Simulation summary

Calculations on a sheet of Mo1 Te4 W1 (biaxial in-plane strain ε = +1.5%) with DFT (PBEsol) yield a D(E) averaged from about 0.2 eV below to about 0.2 eV above E_F of 0.180 states/eV per atom, a ΔE vs. the undeformed cell of 5.925 meV atom⁻¹ and an average in-plane stress (tensile positive) of 1.856 N/m. Calculations on Cr1 O6 Rh1 Sr3 (space group R-3c) with PBE+U yield a lattice parameter a of 9.644 angstrom and a cell parameter along the c axis of 11.17 angstrom. Experiment gives HfO2 (monoclinic, P21/c) a smallest direct gap of 5.61 eV (powder, 300 K, diffuse reflectance). With DFT-LDA, we obtain for rutile HfO2 a calculated lowest direct bandgap of 3.647 eV. Calculations on Ba1 Ca1 O6 Ti2 (space group Pmm2) with MACE-MPA-0 (machine-learned potential) yield a cell volume per atom of 12.7 Å^3/atom. Calculations on In (space group I-43d) (biaxial ε_∥ = -1%, (001) plane) with r2SCAN meta-GGA yield a ΔE vs. the undeformed cell of 1.357 meV atom⁻¹ and an average in-plane stress (tensile positive) of -0.561 GPa. Calculations on a sheet of Bi3 Sb1 Te6 with rSCAN yield an electron affinity (EA) of 4.47 eV. Calculations on Ga3 In1 O6 (space group Cm) with DFT (PBEsol) yield a B_0 of 74 GPa. With DFT (PBE), we obtain for As2 In3 P1 (space group I-4m2) a cell volume per atom of 28.5 Å^3/atom.